ScCd3 in P63/mmc | PW91 | N(E) within ~0.4 eV of E_F: 0.613 states/eV per atom
LiCaN in Pnma, neutral Ca-site vacancy (VCa), relative to the pure elements, supercell of 24 atoms | rSCAN (remark: doubtful: it includes the strain energy of another functional's geometry) | defect formation energy: 4.51 eV
Al5Ga3Te4Se4, freestanding sheet | PBE (remark: doubtful: it includes the strain energy of another functional's geometry) | enthalpy of mixing from the two-dimensional end members Ga2TeSe and Al2TeSe of the same structure type: -17.80 meV per atom
NbWTeS3, sheet | PW91 (remark: doubtful) | E_vac − E_F: 4.83 eV
Ga3AsSb2 in I-4m2, (100) surface, 10.6 Å film | PBEsol | nearest-neighbor distance averaged over all atoms: 2.544 Å | separation of the film's two opposite outermost atomic planes: 9.109 Å | minimum interatomic distance: 2.425 Å
B2 KCl(110) surface in Pm-3m, 13.6 Å thin film | HSE06@PBE | VBM depth below vacuum: 6.57 eV; vs experiment: KCl (Fm-3m): ionisation energy 8.6 eV (slow-electron absorption)
SnSi2O6 in C2, neutral Sn-site vacancy (VSn), relative to the pure elements, supercell of 36 atoms | PBEsol | defect formation energy: 12.12 eV
zinc-blende GaN in F-43m, (110) surface, 4.8 Å film | LDA | VBM depth below vacuum: 5.89 eV; vs experiment: GaN (P63mc): ionisation energy 7.5 eV (p-type; sum of electron affinity and band gap)
Ta2Si in I4/mcm, (101) surface, 5.9 Å film | LDA | E_vac − E_F: 3.91 eV
Mg3NF3 in Pm-3m, neutral N interstitial (N_i), simulation box of 28 atoms | PBEsol | total magnetic moment per cell: 1 μ_B | largest local magnetic moment (spin contribution): 0.214 μ_B
BaAgAs in P63/mmc | PBEsol | atomic volume: 26.9 Å³/atom; vs experiment: volume 27.32 Å³/atom (diffraction)
Cs3RbF4 in Pm-3m, neutral F vacancy (next to 6 Cs), 32-atom cell | HSE03 | theoretical maximum gap around the Fermi energy: 5.897 eV | theoretical energy gap between occupied and unoccupied states: 0.425 eV | total magnetic moment per cell: 1 μ_B | largest local magnetic moment (spin contribution): 0.021 μ_B
SnSiO4 in Cmmm, (010) surface, 6.4 Å film | rigid-ion Morse (force field) | surface formation energy: 1.79 J m-2
Al2O3 in R-3, (11-20) surface, 4.8 Å film | SevenNet-0+D3(BJ) (machine-learned potential) | surface formation energy: 1.74 J m-2; vs experiment: Al2O3 (phase not stated): mean surface energy 0.905 J/m² (polycrystal)
cubic BN(110) surface, 12.8 Å thin film | HSE06@PBE | theoretical band-gap energy: 3.99 eV; vs experiment: bulk BN (cubic, F-43m): band gap 6.4 eV
La2AgCuSi2(11-20) surface in P-6m2, 8.5 Å thin film | PBE+D3 | N(E) within ~0.2 eV of E_F: 0.599 states/eV per atom
delafossite PdCoO2 in R-3m, (11-20) surface, 4.2 Å film | PBEsol | N(E) within ~0.2 eV of E_F: 0.867 states/eV per atom
WMoTe4 in P-6m2, P substituting for Te (next to 3 Mo), 1 in 16 | PBE (remark: doubtful: the moment doesn't fit the electron count, so bands are partly filled on this k-mesh) | total magnetic moment per cell: 0.654 μ_B | largest local magnetic moment (spin contribution): 0.171 μ_B
MoWO6 in P4mm, P atom occupying an O lattice site (PO) (next to 1 W), doped with 8.33% phosphorus and biaxially strained by +1.5% in the (001) plane | PBEsol (remark: doubtful: the moment doesn't fit the electron count, so bands are partly filled on this k-mesh) | total magnetic moment per cell: 1.72 μ_B | largest local magnetic moment (spin contribution): 0.708 μ_B
HfSSe in C2/m | r2SCAN+D3(BJ) | atomic volume: 23.8 Å³/atom
ZrGaH3(001) surface in Cmcm, 5.5 Å thin film | PBEsol | E_vac − E_F: 4.28 eV
CdI2-type HfS2, freestanding sheet, layer number N = 1 | LDA | electron band mass: 0.40 m_e
Y2TaNbO8 in P2, neutral Y vacancy (site 1 of 2), 24-atom cell | PBEsol | mean outward relaxation of the nearest neighbours around the defect: 0.164 Å | largest displacement magnitude among host-lattice atoms: 0.319 Å
tetragonal HfO2(100) surface, 7.2 Å thin film | LDA | VBM depth below vacuum: 6.27 eV